Calculated properties

Task: estimate the HSE06@PBE result for corundum-type In2O3 (space group R-3c, No. 167).
Answer: computed band gap 2.70 eV
As measured, it has a band gap of 3.0 eV (corundum type, approximate).

Task: estimate the PBE result for CdMgZn2Se4 (space group P-42m, No. 111) ((110) plane strained biaxially by +2.4%).
Answer: lowest optical phonon at the zone centre (negative if imaginary) 57.70 cm⁻¹

Task: estimate the PBE result for Hg4GeS6 (space group Cc, No. 9) ((001) plane strained biaxially by +1.5%).
Answer: lattice constant a 12.88 Å, lattice constant b 7.457 Å, lattice constant c 12.60 Å, density 6.244 g/cm³, mean distance to the nearest neighbour 2.416 Å and shortest distance from Ge to its first shell of neighbours 2.218 Å
Measurements on unstrained Hg4GeS6 (low-temperature monoclinic, Cc) find a density of 6.92 g/cm³ (calculated from lattice parameters, X-ray density).

Q: What does PBEsol give for Sc2CF2 (space group P-3m1, No. 164)?
A: The volume is 12.7 Å³ per atom.

Q: What does WC give for La2Au2GeSn (space group P3m1, No. 156) (remark: doubtful)?
A: The density of states within about 0.2 eV of the Fermi level is 0.161 states/eV per atom.

Q: What does PBEsol give for ZnSnO3 (space group C2/m, No. 12) (ε_[010] = +2.4%, uniaxial)?
A: The energy relative to the unstrained cell is 4.696 meV/atom and the uniaxial stress, positive in tension is 5.110 GPa.

Q: What does PBEsol give for TiSiC2 (space group P63mc) (on the lattice of HfSiC2)?
A: The mean distance to the nearest neighbour is 2.003 Å and the mean distance from the Ti site to its 4 nearest neighbours is 2.082 Å.

Q: What does PW91 give for CaI2 (space group Pnnm, No. 58)?
A: The computed band gap is 3.42 eV.
In the lab, CaI2 (P-3m1) shows a band gap of 6.0 eV.

Task: estimate the PBEsol result for cubic Na3Sb (space group Fm-3m) (remark: without LO-TO splitting).
Answer: highest zone-center phonon frequency 166 cm⁻¹

Q: What does rev-vdW-DF2 give for TaMoS2Te2 (space group P-6m2, No. 187) (ε_[0001] = +1.6%, uniaxial)?
A: The mean transverse strain is -0.107 %.

Q: What does PBE give for wurtzite AlN (space group P63mc)?
A: The elastic constant C33 is 349.3 GPa, the elastic constant C44 is 114.3 GPa, the Poisson's ratio (Hill average) is 0.233, the Vickers hardness (empirical estimate) is 18.53 GPa, the longitudinal speed of sound in a polycrystal is 10.49 km/s and the transverse speed of sound in a polycrystal is 6.188 km/s.
As measured, AlN (P63mc) has a C33 of 389 GPa (wurtzite, 298 K), a C44 of 118 GPa, a Poisson's ratio of 0.25 (ceramic, 298 K), a Vickers hardness of 1200 kgf/mm² (hexagonal), a longitudinal speed of sound of 10127 m/s (wurtzite) and a transverse speed of sound of 6.27 km/s (ceramic, hot pressed, 1% porosity).

Q: What does LDA give for In3P2As (space group I-4m2)?
A: The lowest optical phonon at the zone centre (negative if imaginary) is 54.46 cm⁻¹.

Task: estimate the PET-MAD-S 1.6 (machine-learned potential) result for Tl2SrPbI6 (space group C2/m, No. 12).
Answer: volume 43.0 Å³ per atom

Q: What does PBE give for WTiO4 (space group Pnc2, No. 30) (remark: doubtful: it includes the strain energy of another functional's geometry)?
A: The formation energy is -2.37 eV per atom.

Task: estimate the PET-MAD-S 1.6 (machine-learned potential) result for chalcopyrite MgSiN2 (space group I-42d, No. 122) (ε_[110] = -2.25%, uniaxial).
Answer: energy relative to the unstrained cell 3.432 meV/atom and uniaxial stress, positive in tension -4.716 GPa

Task: estimate the PET-OMat-S (machine-learned potential) result for KLiSnN2 (space group P-4m2, No. 115) ((100) plane strained biaxially by +1%) (remark: without LO-TO splitting).
Answer: highest zone-center phonon frequency 524 cm⁻¹

Q: What does PBEsol give for CdHgSeTe (space group R3m, No. 160) (ε_[0001] = +1%, uniaxial)?
A: The volume is 31.6 Å³ per atom.

Task: estimate the GW (G₀W₀@PBE) result for AuAlAsI (space group R3m, No. 160).
Answer: computed band gap 1.71 eV

Q: What does PBEsol give for ordered In0.5Al0.5P (space group P-4m2, No. 115)?
A: The computed smallest direct gap is 1.329 eV.
When In0.5Al0.5P (zincblende random alloy, F-43m) is measured, the smallest direct gap is 2.6 eV (film, low-temperature optical absorption).

Task: estimate the r2SCAN result for MnFePtNi (space group Pmm2, No. 25) ((001) plane strained biaxially by -1.5%).
Answer: density of states within about 0.4 eV of the Fermi level 0.594 states/eV per atom, largest spin moment on one atom 3.840 μB, energy relative to the unstrained cell 5.825 meV/atom and mean in-plane stress, positive in tension -4.724 GPa

Task: estimate the rev-vdW-DF2 result for 1T-FeCl2 (-3% equibiaxial strain in (0001), other strain components zero).
Answer: density of states within about 0.2 eV of the Fermi level 0.706 states/eV per atom, mean Fermi velocity 1.701 10⁵ m/s, spin polarisation near the Fermi level -100 %, largest spin moment on one atom 3.478 μB, energy relative to the unstrained cell 13.10 meV/atom and mean in-plane stress, positive in tension -3.363 GPa
In the lab, unstrained FeCl2 (rhombohedral, R-3m) shows an ordered moment of 4.5 μB (for Fe, neutron diffraction).

Task: estimate the vdW-DF2 result for In2GaAlP4 (space group R3m, No. 160) (ε_[11-20] = +2.4%, uniaxial).
Answer: hole mass (harmonic mean over directions) 0.186 m_e

Q: What does optB88-vdW give for TlAlSSe (space group R3m) (+2.25% biaxial strain in the (0001) plane) (remark: without LO-TO splitting)?
A: The highest zone-center phonon frequency is 337 cm⁻¹.

Q: What does PBE+U give for MgNi2O3 (space group Immm)?
A: The net magnetic moment is 0.00 μB per atom.